compound; symmetry; theory; result; expt.
breathing pyrochlore CuInCr4S8; -; DFT-r2SCAN; "magnitude of the In quadrupole coupling constant 8.22 MHz; highest NQR transition frequency for In 1.37 MHz; principal EFG component Vzz at the Cr site 0.49 ×10²¹ V/m²; asymmetry parameter of the electric field gradient at Cr 0.53; magnitude of the Cr quadrupole coupling constant 1.77 MHz; highest NQR transition frequency for Cr 0.927 MHz"; -
Y7Pt5In6Ge3; P-6; DFT-r2SCAN; g(EF) 0.30 per eV per atom; -
hexagonal potassium metaplumbate; P6_3/mcm, hexagonal; DFT-r2SCAN; effective mass of electrons 0.42 mₑ; -
monoclinic Ca4Pt4Ge3; C2/c, monoclinic; DFT-r2SCAN; E_form -1.0 eV atom⁻¹; -
orthorhombic CsTl4Br5; Immm, orthorhombic; r2SCAN+rVV10; effective mass of electrons 0.54 mₑ; -
monoclinic BaAs2Se4; Cc, monoclinic; r2SCAN+rVV10; "bulk/shear modulus ratio 2.37; longitudinal sound velocity 2.71 km/s; vt 1.41 km/s; vm 1.58 km/s; ΘD 154 K; minimal lattice thermal conductivity (k_min) 0.33 W m⁻¹ K⁻¹"; -
GeP2; Pa-3; DFT-r2SCAN; atomic volume 18 Å³ per atom; -
rhombohedral lanthanum(III) oxide; R-3c, rhombohedral; DFT-r2SCAN; incompressibility 106 GPa; La2O3 (P-3m1): bulk modulus 102 GPa (powder, high-pressure X-ray diffraction)